First-principles data

When Zn₄Nb₃Hf (space group #139) is calculated with GGA-PBEsol, the average volume per atom is 15.9 Å3/atom.
We ran r2SCAN+rVV10 on Ga2S5 (space group C2/m) and found that its average volume per atom is 21.3 Å3/atom.
We ran HISS on Sn₂ZnY (space group #129) and found that its average volume per atom is 23.1 Å3/atom.
When Al₂RhNi (space group #123) is calculated with PET-OMat-S (machine-learned potential), the average volume per atom is 12.9 Å3/atom.
When TaVPt6 (space group Cmmm) is calculated with GGA-PBEsol, the average volume per atom is 14.9 Å3/atom.
When Ba₂F₅ (space group #72) is calculated with HSE, the average volume per atom is 17.1 Å3/atom.
We ran GGA-PBEsol on HfSiC₂ (space group #186) (pressure: 10 GPa) and found that its average volume per atom is 12.4 Å3/atom.
We ran r2SCAN+rVV10 on ScGeSe₃ (space group #36) (under biaxial strain of -0.5% in the (010) plane) and found that its average volume per atom is 23.8 Å3/atom.
We ran GGA-PBEsol on Al₃GaN₄ (space group #160) (pressure: 12 GPa) and found that its average volume per atom is 10.1 Å3/atom.
When BiSc₂LiO₆ (space group #146) (pressure: 8 GPa) is calculated with GGA-PBEsol, the average volume per atom is 11.3 Å3/atom.
When Mg2EuAs2 (space group P-3m1) is calculated with r²SCAN, the average volume per atom is 24.1 Å3/atom.
When CuSr (space group #166) is calculated with GGA-PBEsol, the average volume per atom is 29.8 Å3/atom.
When Al₂Sr₃As₄ (space group #15) (under biaxial strain of +0.75% in the (100) plane) is calculated with PET-OMat-S (machine-learned potential), the average volume per atom is 27.8 Å3/atom.
When In₂SeBr₂Cl₂ (space group #69) is calculated with SCAN+rVV10, the average volume per atom is 31.5 Å3/atom.
We ran rigid-ion Morse (force field) on Ruddlesden-Popper TiSr₂O₄ (space group #139) and found that its average volume per atom is 13.8 Å3/atom. In experiments on TiSr2O4 (I4/mmm), the volume is 13.58 Å³/atom (diffraction).
When Ca₂PF (space group #59) (under biaxial strain of +3% in the (001) plane) is calculated with HSE, the average volume per atom is 22.1 Å3/atom.